* rock-salt lanthanum monoxide (Fm-3m): r²SCAN net magnetization 0.00 μB per atom
* triclinic SrCa(SO4)2 (P-1), (110) surface plane: r²SCAN surface energy γ 0.38 J m-2
* orthorhombic Pd3AuS4 (Cmmm): r²SCAN K0 104 GPa
* CdZn2Sn3N6 (I-42d): r²SCAN+rVV10 (remark: with spin-orbit coupling) energy above the convex hull of competing phases 52 meV per atom
* cubic Mg3Ni20B6 (Fm-3m), (111) surface plane: r²SCAN (remark: on the MgNi6 side of (111), with the saddle 0.31 eV below the gas) r2SCAN E_act for surface dissociation of CO (gas-phase initial state) 0.00 eV
* tetragonal HgZnTe2 (I-42d): HSE net magnetization 0.00 μB per atom
* monoclinic InGa3Se5 (C2), (112) surface plane: r²SCAN+rVV10 surface energy γ 0.42 J m-2
* KSr2Ni5Ge5 (P4/nmm), no spin: r²SCAN+rVV10 ΔHf -0.44 eV per atom
* Mo2Te3S (P63/mmc): r²SCAN+rVV10 ΔHf -0.46 eV per atom
* orthorhombic MoGeSi (Cmcm): r²SCAN volume per atom 14.2 Å³ per atom
* orthorhombic Ni2GaSn (Pmn2_1): r²SCAN+rVV10 ΔHf -0.24 eV per atom
* monoclinic CuP2O6 (cupric metaphosphate) (C2/c): r²SCAN+U+rVV10 (remark: the magnetic order is undecided) maximum local moment m_max 0.79 μ_B, μ_0M_s 0.00 T, energy gain of the FM state over the most stable alternative spin configuration -3 meV per magnetic atom
* SrBi2 (P4/mmm), no spin: r²SCAN+rVV10 mass density 7.46 g/cm³, cohesive energy per atom 2.99 eV per atom, DOS at EF 0.438 per eV per atom
* tetragonal CsTa3Ni4Sb2 (P4/nmm): r²SCAN+rVV10 mass density 8.51 g/cm³, energy above the convex hull of competing phases 192 meV per atom, cohesive energy per atom 5.28 eV per atom, DOS at EF 0.76 per eV per atom
* tetragonal ScZr2Pd2 (I4/mmm): r²SCAN volume per atom 19.2 Å³ per atom
* Cs3Li2CuSeS2 (Pmma): HSE calculated band gap 2.90 eV
* orthorhombic Rb2MoS4 (dirubidium tetrathiomolybdate) (Pnma): HSE calculated band gap 2.29 eV
* rhombohedral RbCu2Ga3O6 (R-3m): r²SCAN K0 151 GPa
* Nb3Ge5As (C2), (201) surface: r²SCAN+rVV10 surface energy γ 1.55 J m-2
* tetragonal In4AlAs5 (I-4m2), start: r²SCAN: GW (G0W0@r²SCAN) calculated band gap 0.72 eV
* monoclinic Ba4Tb8Rh14Ir9 (P2/m): r²SCAN mass density 12.51 g/cm³, energy above the convex hull of competing phases 106 meV per atom, DOS at EF 0.67 per eV per atom
* Ti4V2O9 (P-3c1), (01-12) surface: learned potential, on a structure that it relaxed and DFT didn't H adsorption energy from a machine-learned potential (geometry optimized with that potential, not DFT) 0.73 eV
* orthorhombic PmAlO3 (Pnma): r²SCAN (remark: 4f moments left out) net magnetization 0.00 μB per atom
* cubic SnGe7 (P-43m): r²SCAN volume per atom 24.3 Å³ per atom
* LiMgAl4V6O16 (R-3m): r²SCAN (remark: the magnetic order is undecided) maximum local moment m_max 1.61 μ_B, μ_0M_s 0.00 T, abs(P(EF)) 0.00 %, energy gain of the FM state over the most stable alternative spin configuration -99 meV per magnetic atom
* Mo9Zn7Al20 (Fmmm): r²SCAN ΔE_H* (r2SCAN) -0.57 eV, ΔE_N* (r2SCAN) -1.27 eV, E_ads(H) − E_ads(N) (r2SCAN) 0.70 eV
* trigonal NaLiHfZr3N6 (P3_112): r²SCAN volume per atom 12.0 Å³ per atom
* BaCu2SnS4 (P3121): DD-r²SCANH with spin-orbit coupling calculated band gap 1.59 eV [lab value: band gap 1.88 eV (UV-vis diffuse reflectance)]
* monoclinic In2AlAs3 (Cc): r²SCAN r2SCAN high-frequency relative permittivity 10.32
* tetragonal LiBaMgGaSiN4 (I-4), site: Ba1: an estimate of Ce³⁺'s light (r²SCAN+U ΔSCF and a learned potential's force constants, scaled to measurement) estimated photon energy of 5d → 4f emission from trivalent cerium 1.69 eV
* kesterite copper zinc tin selenide: r²SCAN volume per atom 23.1 Å³ per atom [lab value: Cu2ZnSnSe4 (I-42m): volume 22.93 Å³/atom (diffraction)]
* monoclinic La4Ti3O12 (P2_1/c): HSE calculated minimum direct energy gap 4.48 eV [lab value: La4Ti3O12 (R-3): band gap 3.95 eV (powder, diffuse reflectance onset)]